r2SCAN+U run on monoclinic Li₃Al₂VO₆ (space group #12) finished: net magnetic moment = 0.00 μB/atom
r2SCAN meta-GGA run on tetragonal Sc₂TiFeRh₄B₂ (space group #127) finished: density = 8.08 g/cm³, energy above competing phases = 42 meV/atom, cohesive energy = 6.00 eV/atom, states at Fermi level = 0.22 per eV per atom
optB86b-vdW run on monoclinic Ho₂ScInO₆ (space group #12) finished: formation energy = -3.23 eV/atom
the RPA on the volume (on PBEsol's orbitals) run on monoclinic Na₂ZnCo₂O₅ (space group #12) finished: volume by the RPA = 9.60 Å³ per atom
r2SCAN meta-GGA run on orthorhombic Li₄Sr₃Sb₄ (space group #71) finished: net magnetic moment = 0.00 μB/atom
r2SCAN meta-GGA run on orthorhombic NaSmB₄O₈ (space group #18) (remark: 4f moments left out) finished: net magnetic moment = 0.00 μB/atom
HSE06 hybrid DFT run on Rb2SiBr6 (space group Fm-3m) finished: computed least direct gap = 2.50 eV
r2SCAN+rVV10 run on orthorhombic RbPd₄S₂ (space group #65) finished: formation energy = -0.51 eV/atom
r2SCAN+rVV10 run on rhombohedral Sr₃Ge₂O₄Se₃ (space group #160) finished: computed band gap = 2.83 eV; vs experimental value: band gap 2.96 eV (trigonal)
r2SCAN+U+rVV10 run on YMnO3 (space group P21/c) finished: density = 5.85 g/cm³; vs experimental value: YMnO3 (hexagonal, P63cm): density 5.14 g/cm³ (single crystal)
GGA-PBE run on orthorhombic Pr₂Fe₃B₁₂ (space group #25) finished: volume = 9.7 Å³/atom
r2SCAN+U run on tetragonal LiFe₂OF₅ (space group #109) finished: volume = 10.8 Å³/atom
GGA-PBE run on B2 PtAl (space group Pm-3m), no spin finished: density = 12.49 g/cm³, cohesive energy = 5.41 eV/atom, states at Fermi level = 0.33 per eV per atom; vs experimental value: PtAl (P213): density 12.8 g/cm³ (X-ray)
r2SCAN meta-GGA run on cubic perovskite CsCaH₃ finished: net magnetic moment = 0.00 μB/atom
r2SCAN+rVV10 run on triclinic Ba₃P₁₄ (space group #2) finished: volume = 25.9 Å³/atom; vs experimental value: Ba3P14 (P21/c): volume 24.94 Å³/atom (diffraction)
r2SCAN meta-GGA run on rhombohedral KSb(AsO₄)₂ (space group #148) finished: net magnetic moment = 0.00 μB/atom